Calculated properties

We ran PET-OMat-S (machine-learned potential) on Al3Sc6InGa2N12 (No. 2) and found that its cell volume per atom is 11 Å^3/atom.
We ran SevenNet-l3i5 (machine-learned potential) on zinc selenide (No. 21) and found that its cell volume per atom is 22 Å^3/atom. As measured, ZnSe (F-43m) has a volume of 22.55 Å³/atom (diffraction).
When Sr2InAu3Ge4 (P-4m2) is calculated with PET-OMAD-S (machine-learned potential), the cell volume per atom is 22 Å^3/atom.
When NbMo4WCN5 (Pm) is calculated with PET-MAD-S 1.6 (machine-learned potential), the cell volume per atom is 10 Å^3/atom.
When BeZnTe2 (No. 156) is calculated with r2SCAN+rVV10, the cell volume per atom is 25 Å^3/atom.
We ran r2SCAN-L on La4IrRh3Au2 (No. 8) and found that its cell volume per atom is 24 Å^3/atom.
When UBi2O6 (No. 164) is calculated with r2SCAN, the cell volume per atom is 14 Å^3/atom.
When Ag3SiTe4 (No. 31) is calculated with PET-OMAD-S (machine-learned potential), the cell volume per atom is 30 Å^3/atom.
We ran PBEsol on Ni3PdCu2Sn2 (Pn-3m) and found that its cell volume per atom is 14 Å^3/atom.
We ran HSE06 on CsRbNa2S2 (No. 99) and found that its cell volume per atom is 29 Å^3/atom.
When AlIn3Br12 (No. 5) is calculated with r2SCAN+D3(BJ), the cell volume per atom is 30 Å^3/atom.
When vacancy-ordered double perovskite cesium tellurium chloride is calculated with PBEsol, the cell volume per atom is 31 Å^3/atom. Experiment gives it a volume of 31.65 Å³/atom (diffraction).